| Formula | Symmetry | System | Theory | Remark | Net magnetic moment [μB per atom] | experiment |
|---|---|---|---|---|---|---|
| Co2Ag | No. 123 | - | WC | - | 1.23 | - |
| trirutile Cr2WO6 | - | ferromagnetic (100) sheets with alternating magnetization | DFT (r2SCAN) | - | 0.00 | - |
| RbMo2NiO7 | No. 13 | - | DFT (r2SCAN) | - | 0.27 | - |
| Na4VTeO6 | P-1 | - | PBE+U | - | 0.00 | - |
| EuCd2Sb2 | No. 164 | P = 6 GPa | DFT-PBE | - | 1.40 | EuCd2Sb2 (trigonal layered, CaAl2Si2 type, P-3m1) at ambient pressure: saturation moment per atom 1.39 μB (single crystal, 1.8 K, SQUID magnetization) |
| VZrS2Se2 | - | atomically thin sheet | DFT-PBEsol | - | 0.17 | - |
| Zr3VCN3 | No. 38 | - | DFT-PBEsol | - | 0.06 | - |
| Ni | Fm-3m | spins alternating (111) planes | PW91 | - | 0.00 | Ni (Fm-3m): saturation moment per atom 0.62 μB (ground state) |
| ZnCuMn4O8 | F-43m | - | DFT-PBEsol | - | 0.64 | - |
| Mn3Ge | No. 194 | - | DFT (LDA) | - | 1.05 | Mn3Ge (D0_22, I4/mmm): saturation moment per atom 0.23 μB (298 K, composition Mn3.4Ge) |
| L11 CoPt | - | - | DFT-PBEsol | - | 1.05 | CoPt (tetragonal, P4/mmm): saturation moment per atom 1.18 μB (low temperature) |
| CuSe2O5 | C2/c | +1.5% biaxial strain in the (010) plane | r²SCAN+D3(BJ) | not the ground state; doubtful | 0.12 | - |
| Hf3ReS4Se4 | No. 156 | P = 4 GPa | PBE+D3(BJ) | - | 0.02 | - |
| HgVF4 | No. 109 | - | PBE+U | - | 0.00 | - |
| Fe3Co3Ga2C | No. 99 | - | DFT-PBE | - | 0.80 | - |
| SrNiGe2O6 | No. 15 | - | PBE+U | - | 0.00 | - |
| CoAu6Si | No. 123 | - | DFT-PBE | - | 0.00 | - |
| Fe2Co3Cu3 | P4mm | - | DFT (LDA) | - | 1.19 | - |
| MnCuTe2 | P-3m1 | +4.5% shear strain between [11-20] and [0001] | DFT-PBEsol | - | 0.99 | - |
| Ti4CoAl7 | No. 47 | - | DFT-PBEsol | not the ground state | 0.08 | - |
| Fe2Ni2N | No. 65 | - | DFT-PBEsol | - | 0.97 | - |
| CoNi2WO6 | R3 | - | PBEsol+U | - | 0.30 | - |
| Fe3Ni5 | No. 25 | - | PW91 | - | 1.37 | - |
| MnCoGe | P63/mmc | - | DFT-PBE | - | 0.92 | saturation moment per atom 0.9 μB (Ni2In type) |